Calculated properties

We ran MACE-MPA-0 (machine-learned potential) on AlBN2 (space group Pmc21) and found that its V/N is 8.1 Å³/atom. When PtSn4 (space group Ccce) is calculated with MACE-MPA-0 (machine-learned potential), the V/N is 24.5 Å³/atom. Measurements on it find a volume of 23.39 Å³/atom (diffraction). When ordered In0.25Ga0.75Sb0.25P0.75 (space group No. 160) is calculated with PET-OMat-S (machine-learned potential), the V/N is 24.4 Å³/atom. We ran PBEsol+D3 on Mg6SiGe2 (space group No. 71) and found that its V/N is 21.1 Å³/atom. When Ta3Nb2Si3C2 (space group No. 44) is calculated with optB88-vdW, the V/N is 14.8 Å³/atom. We ran SevenNet-0 (machine-learned potential) on rutile iridium oxide and found that its V/N is 11.0 Å³/atom. Experiment gives it a volume of 10.68 Å³/atom (diffraction). When beta-Sn3N4 (space group P63/m) is calculated with DFT-PBEsol, the V/N is 16.7 Å³/atom. We ran PET-MAD-S 1.6 (machine-learned potential) on rock-salt barium sulfide and found that its V/N is 33.1 Å³/atom. Experimentally, it has a volume of 32.58 Å³/atom (diffraction).